{"formula": "bismuth cobaltite", "sg": "R3c", "case": "(0001) plane strained biaxially by -2%", "xc": "PBEsol", "atomic volume [Å³/atom]": 11}
{"formula": "HfZrCrN3", "sg": "P3m1", "case": "+1.5% uniaxial strain along [1-100], other dimensions held", "xc": "HSE06", "max. atomic spin moment ms [Bohr magnetons]": 2.480}
{"formula": "body-centered cubic gold", "xc": "RPBE+D3", "bulk modulus K [GPa]": 118, "experimental value": "Au (Fm-3m): bulk modulus = 167 GPa"}
{"formula": "ordered Mo₀.₂₅W₀.₇₅Te₂", "sg": "Imm2", "case": "under uniaxial strain of -2.25% in the [001] direction, other dimensions fixed", "xc": "r2SCAN", "remark": "doubtful", "electron band mass [m_e]": 0.42}
{"formula": "NaScF4", "sg": "P-6", "case": "-1% biaxial strain in the (11-20) plane", "xc": "r2SCAN", "total energy per atom referenced to zero strain [meV atom⁻¹]": 1.487, "avg. in-plane stress (+ = tension) [GPa]": -1.810}
{"formula": "BaLa₂Zr", "sg": "P6̄m2", "xc": "PET-OMat-S (machine-learned potential)", "ΔEf [eV/atom]": 0.2}
{"formula": "CdBr2", "case": "sheet", "xc": "PET-OMAD-S (machine-learned potential)", "average in-plane Young's modulus of the sheet [N/m]": 23.71}
{"formula": "Au₃Fe", "sg": "C2/m", "xc": "WC", "magnetic moment per atom [Bohr magnetons per atom]": 0.8, "experimental value": "Au3Fe (alloy, Fm-3m): saturation moment per atom = 0.725 μB"}
{"formula": "TiTaC₂", "sg": "R3̄m", "case": "under uniaxial strain of +1.6% in the [11̄00] direction, other dimensions fixed", "xc": "SevenNet-0 (machine-learned potential)", "total energy per atom referenced to zero strain [meV atom⁻¹]": 3.639, "tension-positive uniaxial stress [GPa]": 6.646}
{"formula": "C54 TiSi2", "sg": "Fddd", "xc": "PBEsol", "atomic volume [Å³/atom]": 14, "experimental value": "volume = 14.14 Å³/atom (diffraction)"}
{"formula": "ZnGaPS", "sg": "R3m", "xc": "LDA", "calculated energy band gap [eV]": 1.7}
{"formula": "zinc tin phosphide", "sg": "Pmn2₁", "xc": "PBEsol", "remark": "doubtful: it includes the strain energy of another functional's geometry", "energy relative to the I4̄2d ordering [meV atom⁻¹]": 50.26}